1. BiSrO₂Cl (Cmcm), (100) slab, thickness t = 5.7 Å: PBEsol surface formation energy 0.79 J/m2
2. Ge4S2SeTe (Pm): rev-vdW-DF2 lattice constant a 8.698 Å, lattice parameter b 3.887 Å, unit cell dimension c 11.07 Å, mass density 4.979 g/cc, average nearest-neighbor distance 2.520 Å, β angle of the conventional unit cell 91.65 degrees
3. Pb₃SrS₂Se₂ (R3̄m), K-on-Sr substitution, substitution level 1/4: PET-OMAD-S (machine-learned potential) substitution energy 2.04 eV
4. SnGeSSe (R3m), (11-20) surface, 8.0 Å film: HSE06@PBE VBM depth below vacuum 5.08 eV
5. FeZr₂ (I4/mcm), (101) slab, thickness t = 4.2 Å: WC WF 3.11 eV
6. Pb4SnSe5 (R-3m), (010) surface, 4.3 Å film: PBEsol average nearest-neighbor distance 2.791 Å, vertical distance between the film's topmost and bottommost nuclei 2.011 Å, minimum interatomic distance 2.723 Å
7. RuRhCoAl3 (Amm2), neutral Al vacancy (next to 2 Co, 4 Rh and 2 Ru), 24-atom cell, from the pure elements: PET-MAD-S 1.6 (machine-learned potential) ΔE_f 3.94 eV
8. silica (Cc), (010) slab, thickness t = 8.8 Å: PBE surface formation energy 1.74 J/m2 [measured: SiO2 (amorphous): mean surface energy 0.259 J/m² (296 K, surface in air, HF solution calorimetry)]
9. Mg₆TeSe₅ (P31m): r2SCAN+D3(BJ) heat of formation -1.39 eV per atom
10. CaCuP (P63/mmc), (11-20) surface, 4.0 Å film: r²SCAN average nearest-neighbor distance 2.403 Å, vertical distance between the film's topmost and bottommost nuclei 1.850 Å, minimum interatomic distance 2.203 Å
11. Ru₃Nb (P4/mmm), Cu-on-Ru substitution (site 2 of 2), doped at 1 in 24, biaxially strained by -1.6% in the (001) plane: PBEsol N(E) within ~0.4 eV of E_F 1.012 states/eV per atom
12. pseudobrookite magnesium dititanate, (001) slab, thickness t = 5.0 Å: revTPSS E_vac − E_CBM 3.03 eV
13. AlB2-type zirconium diboride, (112̄0) slab, thickness t = 6.3 Å: LDA WF 4.17 eV [measured: ZrB2 (P6/mmm): work function 3.67 eV (extrapolated to 0 K; increases linearly with temperature, thermionic emission)]
14. 4H-tin disulfide (P6₃mc), As-on-S substitution (site 1 of 2), dopant: As, 6.25%: PBE+rVV10L (remark: doubtful) net spin magnetisation per cell 0.373 Bohr magnetons, largest local magnetic moment (spin contribution) 0.092 Bohr magnetons
15. ThPb (R-3m), (11-20) surface, 7.0 Å film: PBEsol N(E) within ~0.2 eV of E_F 1.047 states/eV per atom
16. In₂PAs (R3m), (112̄0) slab, thickness t = 8.6 Å: HSE06 E_vac − E_CBM 3.82 eV
17. Ga2NAs (R3m), (11-20) surface, 7.2 Å film: PBEsol VBM depth below vacuum 4.92 eV
18. AlZr₂N MAX phase, (101̄0) slab, thickness t = 8.4 Å: PET-OMAD-S (machine-learned potential) surface formation energy 2.08 J/m2
19. magnesium oxide, neutral F interstitial, supercell of 54 atoms, under magnesium-rich conditions: r2SCAN+rVV10 ΔE_f 2.36 eV
20. MoTi (Cmmm), (100) slab, thickness t = 7.9 Å: r²SCAN WF 3.62 eV
21. Co₃Fe (Pm3̄m), (111) slab, thickness t = 8.0 Å: PBEsol WF 5.16 eV
22. tetragonal scheelite BiVO4 (I41/a), Cl substituting for O, 3.12% Cl: r²SCAN lattice constant a 5.182 Å, unit cell dimension c 11.74 Å, ⟨d_NN⟩ at the dopant site 2.326 Å, volumetric strain based on volume per atom 3.396 %
23. GaInSSe (P3m1), atomically thin sheet, 2 ML: HSE06@PBE (remark: doubtful) VBM depth below vacuum 5.95 eV
24. tetragonal Fe2B (I4/mcm): PBEsol N(E) within ~0.2 eV of E_F 0.825 states/eV per atom, spin polarization near the Fermi level -12.15 %, largest local magnetic moment (spin contribution) 1.751 Bohr magnetons [measured: ordered moment 1.9 μB (tetragonal CuAl2-type, for Fe)]